[r2SCAN+rVV10] SrAgIn [Imm2]: electronic DOS in a window of about ±0.2 eV centered on the Fermi energy = 0.506 states/eV per atom
[MEAM (force field)] MoPt [Pmma], +0.5% uniaxial strain along [001]: ΔE vs. the undeformed cell = 0.297 meV atom⁻¹, tension-positive uniaxial stress = 1.274 GPa
[r²SCAN] WFe2Ni [P4/mmm]: electronic DOS in a window of about ±0.2 eV centered on the Fermi energy = 0.516 states/eV per atom, average Fermi velocity = 3.676 10⁵ m/s, spin polarization near the Fermi level = -40.69 %, max. atomic spin moment m_s = 1.726 μ_B
[PBEsol] BaCuGe2 [R-3m], in the unit cell of BaPdGe2: average Fermi velocity = 5.625 10⁵ m/s, Drude plasma energy ħω_p averaged over directions = 4.297 eV, free-carrier plasma energy in the ab plane = 4.707 eV, c-axis Drude plasma frequency = 3.329 eV, orientation-averaged ρλ product = 15.74 10⁻¹⁶ Ω m², resistivity–mean free path product in the basal plane = 13.43 10⁻¹⁶ Ω m²
[LDA] BePbPAs [I212121] (remark: doubtful: it includes the strain energy of another functional's geometry): formation energy from the elements = 0.00 eV per atom
[PBEsol] Cd2Zn3S2Se3 [R3m] (remark: doubtful): average ε_∞ = 7.213, directionally averaged long-wavelength refractive index = 2.686
[r²SCAN] WZ gallium monoarsenide (remark: without LO-TO splitting): ω_max(Γ) = 265 cm^-1; vs observed: GaAs (P63mc): highest zone-centre phonon = 267 cm⁻¹ (nanostructure, Raman scattering at room temperature)
[PET-MAD-S 1.6 (machine-learned potential)] Nb3WCN2 [Imm2] (remark: without LO-TO splitting): ω_max(Γ) = 712 cm^-1
[PBEsol] Li2LaInO4 [I-42m]: static relative permittivity = 15.5
[optPBE-vdW] Ag2HgGeTe4 [I-42m], +1.5% biaxial strain parallel to (100): atomic volume = 34.1 Å3/atom
[r2SCAN+rVV10] BaSrPt2Ni2 [Imm2]: atomic volume = 18.6 Å3/atom
[HSE06] AgCuHfSe3 [Cmcm]: calculated electronic band gap = 0.98 eV
[r2SCAN+rVV10] CuInGa4Te8 [P-42m]: hole conductivity effective mass (directional harmonic mean) = 0.249 m_e
[LAK] L12 Pt3Ag [Pm-3m], uniaxial strain ∥ [001]: +0.8%: atomic volume = 16.7 Å3/atom; vs observed: unstrained Pt3Ag (Pm-3m): volume = 14.83 Å³/atom (diffraction)
[HSE06] CoNiHg2 [P4/mmm]: electronic DOS in a window of about ±0.4 eV centered on the Fermi energy = 0.304 states/eV per atom, spin polarization near the Fermi level = 3.87 %, max. atomic spin moment m_s = 2.042 μ_B
[r²SCAN] ReAlSn [P4/nmm] (remark: doubtful: the gap is so narrow that the bands may be inverted): hole conductivity effective mass (directional harmonic mean) = 0.306 m_e
[HSE06] Sc2NbPt6Ni3 [C2/m]: formation energy from the elements = -0.91 eV per atom
[r²SCAN] In2STe2 [Cc]: average ε_∞ = 7.086, directionally averaged long-wavelength refractive index = 2.662
[SevenNet-l3i5 (machine-learned potential)] GdLaN2 [R-3m]: highest Γ-point phonon frequency of the simulation cell = 471.2 cm^-1
[MACE-MPA-0 (machine-learned potential)] Ca2PdSe [R-3m]: formation energy from the elements = -1.20 eV per atom
[HSE06] TlCdRhCl6 [P312], under biaxial strain of +1% in the (10-10) plane, other dimensions fixed (remark: without LO-TO splitting): ω_max(Γ) = 315 cm^-1
[r²SCAN] Pd2ZnAl [P4/mmm], in the unit cell of Pd2AuAl: resistivity–mean free path product in the basal plane = 10.76 10⁻¹⁶ Ω m², out-of-plane (c-axis) ρλ product = 8.080 10⁻¹⁶ Ω m²
[optB88-vdW] RaCaSe2 [R-3m]: CBM effective mass = 0.42 m_e
[PBEsol] Ni6GeAs [P4/mmm]: electronic DOS in a window of about ±0.2 eV centered on the Fermi energy = 0.609 states/eV per atom, shear modulus (VRH average) = 88.68 GPa, VRH-averaged elastic modulus E = 233.9 GPa, single-crystal elastic constant C11 = 311.4 GPa, single-crystal elastic constant C12 = 167.5 GPa, single-crystal elastic constant C13 = 166.2 GPa
[PBEsol] InGaAlAs3 [P3m1]: lowest ω_opt(Γ) (< 0 if imaginary) = 43.60 cm^-1
[HSE06] NbMo3 [Fm-3m]: electronic DOS in a window of about ±0.2 eV centered on the Fermi energy = 0.418 states/eV per atom, average Fermi velocity = 8.572 10⁵ m/s, shear modulus (VRH average) = 114.9 GPa, VRH-averaged elastic modulus E = 301.0 GPa, single-crystal elastic constant C11 = 490.5 GPa, single-crystal elastic constant C12 = 151.4 GPa
[AM05] CaNi3ZnAl [P2/m]: formation energy from the elements = -0.33 eV per atom
[r2SCANh+SOC] Ba2CuAgCd2S5 [Cm], +0.75% biaxial strain parallel to (001): calculated electronic band gap = 1.97 eV
[PBEsol] AuNiP [P4/nmm]: formation energy from the elements = -0.13 eV per atom
[PBEsol] BeZnGe2As4 [I-4]: atomic volume = 20.9 Å3/atom
[r²SCAN] ordered Ta5Mo0.5W0.5 [C2/m], +0.75% biaxial strain parallel to (001): atomic volume = 17.7 Å3/atom
[HSE06] MgYZn2Hg [I-4m2]: atomic volume = 20.8 Å3/atom